| Crystal | Symmetry | System | Functional | Remark | Theoretical energy band gap [eV] | lab value |
|---|---|---|---|---|---|---|
| zabuyelite (Li2CO3) | C2/c | (001) surface, 5.8 Å film | HSE06@PBE | - | 6.66 | bulk Li2CO3 (C2/c): optical gap 7.5 eV (roughly, between 7.1 and 7.6 eV by the onset's assumed shape, at 295 K, by reflection electron energy loss spectroscopy) |
| rock-salt LuSe | Fm-3m | (110) surface, 5.9 Å film | GGA-PBEsol | - | 0.00 | - |
| HfSSe | P2/m | sheet, 1 layer | PBE0@PBE | - | 2.06 | - |
| zinc-blende CuCl | F-43m | (110) surface, 9.4 Å film | GGA-PBEsol | - | 1.10 | bulk CuCl (zincblende, F-43m): band gap 3.4 eV |
| HfSnZrTiS8 | P2/m | - | GGA-PBE | - | 0.00 | - |
| ordered In<sub>0.5</sub>Ga<sub>0.5</sub>N | R-3m | - | HSE06 hybrid DFT | - | 1.70 | In0.5Ga0.5N (alloy, wurtzite, P63mc): band gap 1.75 eV (film, 295 K, optical absorption) |
| AlBAs2 | R3m | - | HSE06 hybrid DFT | - | 1.21 | - |
| Mg2SiGeO6 | Cm | - | HSE06@PBE | - | 4.96 | - |
| β-Ge<sub>3</sub>N<sub>4</sub> | - | - | GGA-PBEsol | - | 2.12 | - |
| (0 1 0)-oriented Nb<sub>2</sub>S<sub>5</sub> surface | Pmmn | 7.5 Å slab | HSE06 hybrid DFT | doubtful: the step to a band edge, which was taken from another method's bands, may not hold here | 0.21 | - |
| SSeW | C2/m | - | GFN1-xTB (tight binding) | - | 1.54 | SSeW (P3m1): optical gap 1.89 eV (film, 1 layer, 4 K, reflectance contrast and photoluminescence) |
| GeN<sub>2</sub>OSi | Cm | - | SCAN | - | 4.08 | - |